Computed values

## Rb4HCl3 (P4/mmm), (110) face, 16.2 Å thick
PBE0@PBE results
calculated Eg (direct): 4.710 eV

## Ge5SiAsP5 (Cm)
PBEsol+D3(BJ) results
remark: doubtful: it includes the strain energy of another functional's geometry
formation energy from the elements: 0.0 eV/atom

## GaSb (I-4m2), (100) face, 13.6 Å thick
PBEsol results
calculated VBM–CBM gap: 0.0 eV
measured: bulk GaSb (sphalerite, F-43m): band gap = 0.72 eV

## B1 SrO, (110) face, 9.1 Å thick
rigid-ion Morse (force field) results
surface energy per unit area: 1.1 J/m^2

## InGa2AlO6 (R3), Hg substituting for In, 1 in 4
PBE+D3 results
total spin moment ms of the cell: 1 μ_B
maximum local spin moment: 0.138 μ_B

## Zr4CN3 (P4/mmm), neutral Zr vacancy (site 2 of 3), under +2.4% of biaxial strain in the (001) plane, 32-atom cell, from the pure elements
LDA results
remark: doubtful
energy of formation: 5.5 eV

## ScInO3 (R3c)
MACE-MPA-0 (machine-learned potential) results
shear modulus (VRH average): 71.39 GPa
polycrystalline Young's modulus (Hill): 186.7 GPa
ω_max(Γ) of the simulation cell: 605.9 cm⁻¹
In2O3–Sc2O3 mixing energy (R-3c endmembers as reference): 16.13 meV/atom
isotropic Poisson ratio (VRH): 0.308
polycrystalline longitudinal sound velocity: 6.857 km s⁻¹

## TiPdGe (P-62m), (10-10) face, 3.8 Å thick
PBEsol results
near-Fermi-level density of states (DOS, window half-width ≈ 0.2 eV): 1.285 states/eV per atom

## InGaO3 (R3c)
BLYP results
remark: doubtful: it includes the strain energy of another functional's geometry
In2O3–Ga2O3 mixing energy (R-3c endmembers as reference): 27.62 meV/atom

## TaSi2 (P3112)
PBE results
near-Fermi-level density of states (DOS, window half-width ≈ 0.4 eV): 0.304 states/eV per atom

## NbAs2 (C2/m), (100) face, 8.1 Å thick
PBE results
work function φ: 4.5 eV

## SnSiGe2 (P3m1), (11-20) face, film thickness: 6.1 Å, termination: H
optB88-vdW results
electron affinity: 3.2 eV

## epsilon-Cu3Sn (Pmmn)
PBEsol results
cell volume per atom: 14 Å^3/atom
measured: volume = 14.05 Å³/atom (diffraction)

## NbMo (Cmmm), (100) face, 8.0 Å thick
PBEsol results
calculated VBM–CBM gap: 0.0 eV

## SrSc2HfGe2 (I4mm)
PBE results
formation energy from the elements: -0.4 eV/atom

## ZnCd2Hg3S3Te3 (Cm), (010) face, 13.0 Å thick
r2SCAN+rVV10 results
ionization potential: 5.5 eV